KLi2AcBi2 (P-3m1); r2SCAN+rVV10; shortest Li–Bi bond length 2.84 angstrom; shortest Ac–Bi bond length 3.49 angstrom; shortest K–Li bond length 3.55 angstrom
KAgZrS3 (P21/m, No. 11); r2SCAN shifted to the HSE06 gap; real part of the refractive index at 589 nm with the electric field 22° off the a axis 2.49; index of refraction along b at a wavelength of 589 nm 2.84; n(589 nm) at 41° from c 2.86
Ca4IrSn (C2/c); DFT (r2SCAN); color coordinate L* 74; colour parameter a* -1; b* 1; CIELAB chroma 1
C4H14N16O2 (P-1, No. 2); r2SCAN+rVV10 shifted to the HSE06 gap; direct absorption onset at α = 1 μm⁻¹ 4.50 eV; theoretical energy difference ΔE (absorption onset minus band gap) 0.00 eV; direct absorption onset at α = 10 μm⁻¹ 4.50 eV; direct optical absorption coefficient α at λ = 589 nm 0.00 per μm; ideal PCE at 0.5 μm absorber thickness (direct transitions only) 0.0 %
Ca2MnPt4Ga3 (P-4m2); DFT (r2SCAN); cell volume per atom 18.6 Å3/atom
RbLiCrO4 (P63, No. 173); DFT (r2SCAN); cell volume per atom 16.4 Å3/atom [measured: volume = 16.92 Å³/atom (diffraction)]
YGaIrO6 (P-31c, No. 163); DFT (r2SCAN); Y 4d PDOS per atom integrated over occupied states 1.0; band center ε_4d − E_VBM of occupied Y states -3.49 eV; Ga 4s PDOS per atom integrated over occupied states 0.5; band center ε_4s − E_VBM of occupied Ga states -5.91 eV; Ga 4p PDOS per atom integrated over occupied states 0.7; band center ε_4p − E_VBM of occupied Ga states -4.42 eV
Sc2ZrAlO (P4/mmm, No. 123); DFT (r2SCAN); Fermi-level density of states 0.60 per eV per atom
Pt8Zn2Ga (C2/m, No. 12); DFT (r2SCAN); electric field gradient V_zz at Zn -2.56 ×10²¹ V/m²; η of the EFG at Zn 0.18; Zn NQCC (absolute value) 7.56 MHz; maximum zinc nuclear quadrupole resonance (NQR) frequency 2.25 MHz; electric field gradient V_zz at Ga -4.80 ×10²¹ V/m²; η of the EFG at Ga 0.57
BaLa2Mg9 (R-3m); DFT (r2SCAN); average partial charge on barium by Bader partitioning 1.03 e; average partial charge on lanthanum by Bader partitioning 0.82 e; average partial charge on magnesium by Bader partitioning -0.30 e
MgPd4Au (Cmmm, No. 65); DFT (r2SCAN); theoretical band gap in the presence of spin-orbit coupling 0.00 eV
Ti10Al3Sb3 (P-62m); DFT (r2SCAN); C_abs/V of a small sphere in water (400–700 nm) 18 μm²/μm³; C_abs/V of a small sphere in water (700–1350 nm) 4.5 μm²/μm³